Calculated properties

| formula | symmetry | system | theory | computed E_gap [eV] | expt. |
|---|---|---|---|---|---|
| HfNb6Mo2 | C2/m | (100) surface, 9.8 Å film | hybrid DFT (HSE06) | 0.0 | - |
| tetragonal magnesium ruthenium phosphide (Mg2Ru2P) | P4/mbm | (100)-oriented surface, 9.0 Å film | hybrid DFT (HSE06) | 0.0 | - |
| (001) tetragonal gallium antimonide surface | P4_2/mnm | 6.5 Å film | hybrid DFT (HSE06) | 0.4 | bulk GaSb (F-43m): band gap 0.8 eV (80 K, optical absorption edge) |
| Pd4Au5 | I4/mmm | (100) surface, 8.5 Å film | DFT-PBEsol | 0.0 | - |
| (010) monoclinic MnBSi surface | P2_1/m | 7.1 Å film | PBEsol+DMFT | 0.0 | - |
| monoclinic Pb2Sn2SeTe3 | Cm | - | DFT-PBEsol | 0.2 | - |
| trigonal platinum monoboride | P-3m1 | - | HISS+SOC | 0.0 | - |
| triclinic rubidium selenide (RbSe3) | P-1 | - | GW (G0W0@r²SCAN) | 2.4 | - |
| orthorhombic iron cobalt silicide (Fe5Co6Si) | Immm | (001)-oriented surface, 11.8 Å film | hybrid DFT (HSE06) | 0.0 | - |
| Ga5P4As | I-4m2 | (100) surface, 7.8 Å film | vdW-DF3-opt2 | 1.1 | bulk Ga5P4As (alloy, F-43m): band gap 2.2 eV (300 K) |
| (010) orthorhombic intermetallic HfIrAl2 surface | Cmcm | 14.3 Å film | DFT-PBEsol | 0.0 | - |
| orthorhombic intermetallic Lu3In5 | Cmmm | - | HSE12+SOC | 0.0 | - |
| Cu6InSn | P-6m2 | (11-20) surface, 10.9 Å film | HISS | 0.0 | - |
| (010) orthorhombic Al2AsSb surface | Amm2 | 8.1 Å film | N12-SX | 0.0 | - |
| NaLi2CrO4 | I-42m | (100) surface, 12.5 Å film | hybrid DFT (HSE06) | 1.9 | - |
| tetragonal intermetallic V2NiCu | P4/mmm | - | DFT (r2SCAN) | 0.0 | - |